DFT results

Task: estimate the HSE06 result for a (10-11) surface slab of dititanium monoxide (thickness ~11 Å, Ni replacing the outermost Ti atoms).
Answer: calculated band-gap energy 0.00 eV

Q: What does PW91 give for the (0001) surface of Li2MnO2 (P-3m1) (10.5 Å film)?
A: The calculated band-gap energy is 0.99 eV.

Q: What does HSE06@PBE give for monoclinic zirconium oxide (010) (No. 14) (7.8-Å-thick slab)?
A: The calculated band-gap energy is 3.53 eV.
In experiments on bulk ZrO2 (P21/c), the band gap is 5.5 eV.

Q: What does PBE give for PtSnS (P213)?
A: The calculated band-gap energy is 0.66 eV.

Task: estimate the HSE06 result for the (110) surface of zinc-blende AlP (F-43m) (7.7 Å film).
Answer: calculated band-gap energy 2.11 eV
Measurements on bulk AlP (F-43m) find a band gap of 2.5 eV.

Task: estimate the r2SCAN result for Al5BN6 (P-62m).
Answer: calculated band-gap energy 2.68 eV

Task: estimate the HSE06 result for ordered Zr0.5Ti0.5O2 (100) (No. 119) (3.9-Å-thick slab).
Answer: calculated band-gap energy 5.26 eV
Measurements on bulk Zr0.5Ti0.5O2 (alloy, Pbcn) find a band gap of 3.65 eV (diffuse reflectance at room temperature).

Q: What does HSE06@PBE give for monoclinic HfO2 (P21/c)?
A: The calculated band-gap energy is 5.83 eV.
In experiments on it, the band gap is 6.0 eV (monoclinic, approximate).

Task: estimate the PBE0@PBE result for rocksalt silver(I) chloride (001) (No. 225) (5.5-Å-thick slab).
Answer: calculated band-gap energy 3.62 eV
Experiment gives bulk AgCl (NaCl-type, Fm-3m) a band gap of 3.25 eV (single crystal, indirect, optical absorption).

Task: estimate the PW91 result for orthorhombic tritantalum pentanitride (001) (15.5-Å-thick slab).
Answer: calculated band-gap energy 1.15 eV

Q: What does r2SCAN give for In2 Lu3 Pt3 Sn1 (No. 38)?
A: The calculated band-gap energy is 0.00 eV.

Q: What does HSE06 give for Al1 Ga1 In3 Sb5 (No. 160)?
A: The calculated band-gap energy is 0.28 eV.

Task: estimate the PBEsol result for a two-dimensional structure of Pt1 Se4 Sn1 (No. 10) (1-layer).
Answer: calculated band-gap energy 0.76 eV

Q: What does vdW-DF-C09 give for Mo1 Nb1 S4 (No. 12)?
A: The calculated band-gap energy is 0.00 eV.

Task: estimate the HSE06@PBE result for a two-dimensional structure of Bi1 S3 Sb1 (No. 11) (1-layer).
Answer: calculated band-gap energy 1.35 eV

Q: What does HSEsol give for Ge2 Se3 Sn1 (010) (No. 8) (4.0-Å-thick slab)?
A: The calculated band-gap energy is 1.57 eV.

Q: What does HSE06@PBE give for the (001) surface of open-framework elemental silicon (Si24) (film thickness: 6.4 Å, termination: H)?
A: The calculated band-gap energy is 1.35 eV.
When bulk Si (Cmcm) is measured, the band gap is 1.29 eV (powder, optical absorption edge).

Task: estimate the PBE+D3 result for Ge5SiP6 (Cm).
Answer: calculated band-gap energy 0.27 eV

Task: estimate the PBE result for the (001) surface of ScAlO3 (C2/m) (6.4 Å film).
Answer: calculated band-gap energy 3.93 eV

Q: What does PBEsol give for the (010) surface of Si2N2O (Cmc21) (5.5 Å film)?
A: The calculated band-gap energy is 2.64 eV.

Q: What does HSE06@PBE give for ordered Al0.25Ga0.75As (010) (No. 8) (6.0-Å-thick slab)?
A: The calculated band-gap energy is 1.46 eV.
In the lab, Al0.25Ga0.75As (alloy, F-43m) shows a band gap of 1.81 eV (film, 300 K, direct, reflectivity).

Task: estimate the PBE+D3(BJ) result for Mo3 S16 Sn1 W4 (No. 187).
Answer: calculated band-gap energy 0.00 eV

Task: estimate the PBE result for In8As3PSb4 (P3m1).
Answer: calculated band-gap energy 0.00 eV

Task: estimate the optB86b-vdW result for the (100) surface of CoPtGeSi (Pmn21) (3.5 Å film).
Answer: calculated band-gap energy 0.00 eV